* CdCuOS in P4/nmm, +1.5% biaxial strain in the (100) plane, other dimensions held: PBEsol+DMFT theoretical bandgap energy 0.33 eV
* S3 Se1 Sn8 Te4 in R-3m: DFT (r2SCAN) (remark: without LO-TO splitting) highest phonon wavenumber at q = 0 (without LO–TO splitting) 153 cm^-1
* InAl4N5 in R-3m, -0.8% biaxial strain in the (0001) plane: hybrid DFT (HSE06) theoretical lowest direct band-gap energy E_dir 4.648 eV; vs expt.: Al0.8In0.2N (alloy, P63mc): band gap 4.24 eV (film, along c, 300 K, spectroscopic ellipsometry)
* ordered Zn0.5Cd0.5P2 in Pc, +1.5% shear strain between [010] and [001]: DFT (r2SCAN) total energy per atom referenced to zero strain 0.578 meV atom⁻¹, shearing stress 0.573 GPa
* SrCa2Zn3 in P4/mmm: DFT (r2SCAN) ρph(300 K) in the ab plane 20.28 μΩ·cm, e-ph resistivity at 300 K (I ∥ c) 28.67 μΩ·cm, total EPC strength λ 0.486, 300 K electron mean free path 5.790 nm
* AgHg2AlO4 in I-42m: DFT (PBEsol) lowest zone-centre optic mode frequency (negative when imaginary) -53.48 cm^-1
* ZrVAg in P4/nmm, at 7.5 GPa: AM05 theoretical bandgap energy 0.00 eV
* ZrMoSe3Te in P3m1, +0.5% biaxial strain in the (0001) plane: OFR2 density of electronic states g(E) within roughly 0.2 eV on either side of the Fermi level 0.358 states/eV per atom
* Co2 Ni1 Pd1 Zr8 in P422: DFT (r2SCAN) E_form -0.28 eV/atom
* Be1 Cd3 S1 Te3 in P3m1: TASK harmonic average of the effective mass of holes over crystal directions 0.365 m0
* F6 Mg1 Zn2 in P-31m, at 8 GPa: vdW-DF-cx theoretical bandgap energy 4.85 eV
* Al1 Au1 Cu1 in Ama2: LDA (VWN) theoretical bandgap energy 0.00 eV